Computed values

We ran optB88-vdW on cubic Laves phase Fe2Lu and found that its m_spin(Lu) is 0.23 Bohr magnetons and its m_spin(Fe) is 1.72 Bohr magnetons. When it is measured, the ordered moment is 1.7 μB (for Fe, by neutron diffraction).
We ran LAK on hcp lutecium and found that its m_spin(Lu) is 0.34 Bohr magnetons.
We ran r²SCAN+rVV10 on Co3Lu (R-3m, #166) and found that its m_spin(Lu) is 0.24 Bohr magnetons and its m_spin(Co) is 1.84 Bohr magnetons.